DFT results

With r²SCAN+D4, we obtain for C2H8BrN (C2/m) a volume of 10.0 Å³ per atom.
Calculations on ZrSe3 (Cmcm) (4 GPa) with r²SCAN+D3(BJ) yield a volume of 22.4 Å³ per atom. Experiment gives ZrSe3 (P21/m) at ambient pressure a volume of 23.74 Å³/atom (diffraction).
Calculations on Co4RuNiAl2 (Cmmm) with PBEsol yield a volume of 11.3 Å³ per atom.
With r2SCAN, we obtain for CaC4O4 (I41/amd) (uniaxially strained by +1.6% along [100]) a volume of 13.7 Å³ per atom.
With SevenNet-l3i5 (machine-learned potential), we obtain for Sn7Pb7Si2 (P3m1) (remark: doubtful: it relaxed to a cell whose proportions differ from the given one's by over 8%) a volume of 37.4 Å³ per atom.
With HSE06, we obtain for CaWO4 (P2/c) a volume of 13.0 Å³ per atom. Measurements on CaWO4 (I41/a) find a volume of 13.03 Å³/atom (diffraction).
With PET-OMAD-S (machine-learned potential), we obtain for ordered HgSe0.8Te0.2 (P3m1) a volume of 30.0 Å³ per atom.
Calculations on Co2PtMn (Pmmm) with LDA (remark: not the ground state; doubtful: the cells may be in different spin or electronic states, so their differences needn't come from the stated change) yield a volume of 11.1 Å³ per atom.